Calculated properties

Task: estimate the r²SCAN result for Co3WN5 (P-1).
Answer: mean atomic volume 12.8 Å³/atom

Q: What does r²SCAN give for monoclinic W3O5 (P21/c)?
A: The mean atomic volume is 12.6 Å³/atom.

Q: What does r²SCAN give for tetragonal KHf10Ta20Te10 (I4/m)?
A: The mean atomic volume is 24.5 Å³/atom.

Q: What does r²SCAN give for tetragonal NbCr4Al7 (P4/mmm)?
A: The mean atomic volume is 14.9 Å³/atom.

Task: estimate the r2SCAN+rVV10 result for rhombohedral Y2ZrGeSe6 (R-3m).
Answer: mean atomic volume 26.4 Å³/atom

Q: What does r²SCAN give for Ba2Nb5O9 (P4/mmm)?
A: The mean atomic volume is 13.4 Å³/atom.
In experiments on it, the volume is 13.29 Å³/atom (diffraction).

Task: estimate the r²SCAN result for orthorhombic NiIr5 (Pmmn).
Answer: mean atomic volume 13.7 Å³/atom

Task: estimate the r2SCAN+U result for monoclinic Mo2Si2O7 (P21/c).
Answer: mean atomic volume 11.7 Å³/atom

Task: estimate the r2SCAN+rVV10 result for Zr3As4 (P4/nmm) (no spin).
Answer: mean atomic volume 20.2 Å³/atom

Q: What does r²SCAN give for CuTi2N3 (R-3m)?
A: The mean atomic volume is 10.8 Å³/atom.

Q: What does r2SCAN+rVV10 give for orthorhombic ZrRuP2 (Cmcm)?
A: The mean atomic volume is 15.7 Å³/atom.

Q: What does r²SCAN give for orthorhombic K2CuMn2(SeH)Se3 (Aem2)?
A: The mean atomic volume is 23.4 Å³/atom.

Q: What does r2SCAN+rVV10 give for MgAl2Se4 (P-3m1)?
A: The mean atomic volume is 24.0 Å³/atom.

Q: What does r2SCAN+rVV10 give for Y2PtSe5 (P21/m)?
A: The mean atomic volume is 22.8 Å³/atom.

Task: estimate the r2SCAN+rVV10 result for monoclinic Ag4Se (P21/c).
Answer: mean atomic volume 18.5 Å³/atom

Task: estimate the r2SCAN+U result for orthorhombic Ba2NiPdO5 (Pmma).
Answer: mean atomic volume 15.4 Å³/atom

Q: What does r²SCAN give for tetragonal SrCuN (P42/mmc)?
A: The mean atomic volume is 17.3 Å³/atom.
In the lab, SrCuN (Pnma) shows a volume of 17.92 Å³/atom (diffraction).

Task: estimate the r²SCAN result for monoclinic Ta3AgSi (Cm).
Answer: mean atomic volume 16.9 Å³/atom

Q: What does r2SCAN+rVV10 give for monoclinic titanium triselenide (TiSe3) (P21/m) (spin polarisation off)?
A: The mean atomic volume is 21.8 Å³/atom.

Task: estimate the r2SCAN+rVV10 result for triclinic PtSi2O6 (P-1).
Answer: mean atomic volume 12.3 Å³/atom

Q: What does r2SCAN+rVV10 give for orthorhombic bismuth tungsten oxide (Bi2WO6) (Fmm2)?
A: The mean atomic volume is 13.6 Å³/atom.
Experimentally, Bi2WO6 (Pca21) has a volume of 13.55 Å³/atom (diffraction).

Task: estimate the r²SCAN result for rhombohedral CrRhSn2 (R-3m).
Answer: mean atomic volume 19.2 Å³/atom

Task: estimate the r2SCAN+U result for orthorhombic ErMg2ScO5 (Pbam) (spin polarisation off).
Answer: mean atomic volume 10.9 Å³/atom

Q: What does r2SCAN+rVV10 give for triclinic Sn2GeO4 (P-1)?
A: The mean atomic volume is 16.0 Å³/atom.

Task: estimate the r²SCAN result for YMo (P4/nmm).
Answer: mean atomic volume 22.9 Å³/atom

Q: What does rev-vdW-DF2 give for monoclinic Bi4PoTe4Se (Pm)?
A: The mean atomic volume is 34.2 Å³/atom.

Task: estimate the r²SCAN result for monoclinic SrTa3O4 (C2/m).
Answer: mean atomic volume 14.8 Å³/atom

Q: What does r2SCAN+rVV10 give for monoclinic MoSbP (C2/m)?
A: The mean atomic volume is 18.5 Å³/atom.

Q: What does HSE give for Li3MnO4 (Pmn21)?
A: The mean atomic volume is 10.4 Å³/atom.

Q: What does r²SCAN give for orthorhombic Ga2MoO6 (Pbcn)?
A: The mean atomic volume is 10.2 Å³/atom.

Q: What does r²SCAN give for cubic ZrCuIn (F-43m)?
A: The mean atomic volume is 19.9 Å³/atom.

Q: What does r2SCAN+rVV10 give for SnRu2Se4 (Pnma)?
A: The mean atomic volume is 21.1 Å³/atom.